First-principles data

| formula | symmetry | system | functional | remark | highest zone-center phonon frequency [cm-1] | experimental value |
|---|---|---|---|---|---|---|
| rhombohedral TlScF6 | #148 | P = 15 GPa | GGA-PBEsol | without LO-TO splitting | 605 | - |
| orthorhombic NaAuO2 | #63 | - | GGA-PBEsol | without LO-TO splitting | 606 | - |
| Sr3Sc2O5Se | P4/mmm | on the lattice of Sr3Sc2O5Te | N12 | without LO-TO splitting | 709 | - |
| tetragonal HfMo2N | #129 | - | GGA-PBEsol | without LO-TO splitting | 575 | - |
| InGaAl2N4 | C2/m | - | HSE | without LO-TO splitting | 718 | - |
| hexagonal CdO | #194 | - | PET-OMAD-S (machine-learned potential) | without LO-TO splitting | 370 | CdO (rocksalt, Fm-3m): highest zone-centre phonon 262 cm⁻¹ (infrared measurements) |
| tetragonal HfZrTa2Ge2 | #107 | - | r²SCAN | without LO-TO splitting | 241 | - |
| hexagonal LaAgAs | #194 | - | GGA-PBEsol | without LO-TO splitting | 209 | - |
| TiPtCuAl | F-43m | - | MACE-MPA-0 (machine-learned potential) | without LO-TO splitting | 267 | - |
| orthorhombic Ga2Al3P4As | #44 | P = 2 GPa | PET-OMAD-S (machine-learned potential) | without LO-TO splitting | 465 | - |
| gamma-GaSe | R3m | +1.5% shear strain between [11-20] and [1-100] | rVV10 | without LO-TO splitting | 287 | unstrained GaSe (γ, R3m): highest zone-centre phonon 307.4 cm⁻¹ (single crystal, 298 K, A1 mode, Raman scattering) |
| rhombohedral Ta2CoAl3 | #166 | - | LDA | without LO-TO splitting | 557 | - |
| tetragonal Ba2Mg | #139 | constrained to the Ba2Al lattice | PET-MAD-S 1.6 (machine-learned potential) | without LO-TO splitting | 171 | - |
| SrHg2In2 | I4/mmm | - | GGA-PBEsol | without LO-TO splitting | 129 | - |
| tetragonal SrAg2O2 | #141 | - | SevenNet-l3i5 (machine-learned potential) | without LO-TO splitting | 519 | - |
| tetragonal Nb5Fe | #123 | +1.6% (001) biaxial strain | GGA-PBEsol | without LO-TO splitting | 235 | - |
| monoclinic SrPtP2 | #10 | - | r²SCAN | without LO-TO splitting | 398 | - |
| tetragonal RbAg2H2F | #139 | constrained to the RbK2H2F lattice | GGA-PBEsol | without LO-TO splitting | 1678 | - |
| NiAs-type ScTe | #194 | +1% (11-20) biaxial strain | HSE | without LO-TO splitting | 211 | - |
| NaAg3HfS4 | P-43m | +1.12% shear strain between [001] and [110] | r²SCAN | without LO-TO splitting | 368 | - |
| trigonal PbRuTeO6 | #149 | +1% (0001) biaxial strain | r²SCAN | without LO-TO splitting | 649 | - |
| trigonal KLiPdCl6 | #149 | -2.4% (11-20) biaxial strain | r2SCAN+D3(BJ) | without LO-TO splitting | 353 | - |
| trigonal CaGaPO | #156 | - | r²SCAN | without LO-TO splitting | 559 | - |
| orthorhombic NaSe3 | #44 | - | HSE | without LO-TO splitting | 311 | - |
| monoclinic Sn2TaNbO7 | #8 | uniaxial ε_[001] = +3%, ε⊥ = 0 | GGA-PBEsol | without LO-TO splitting | 810 | - |
| rhombohedral Cu2MoBr6 | #148 | +2.4% (0001) biaxial strain | rVV10 | without LO-TO splitting | 208 | - |
| trigonal NaLiHgF6 | #149 | - | LDA | without LO-TO splitting | 459 | - |
| tetragonal Na2SCl4IBr | #79 | - | GGA-PBEsol | without LO-TO splitting | 274 | - |
| BaLaZn2Si2 | P-3m1 | -2% biaxial strain in the (0001) plane | SevenNet-l3i5 (machine-learned potential) | without LO-TO splitting | 278 | - |
| tetragonal Ti4AuAg | #123 | - | GGA-PBEsol | without LO-TO splitting | 302 | - |
| In3GaSe4 | R3m | +1.6% uniaxial strain along [11-20], other dimensions held | rVV10 | without LO-TO splitting | 237 | - |
| Nb3Rh | Pm-3n | +1.5% biaxial strain in the (001) plane | HSE | without LO-TO splitting | 319 | - |